MnCr2S4 (Fd-3m): theory against experiment

Lattice constant a: calculated: DFT-PBEsol 9.859 Å | experiment: 10.129 Å (spinel); 10.06 Å (spinel); 10.11 Å (spinel); 10.116 Å (X-ray diffraction of powdered crystals)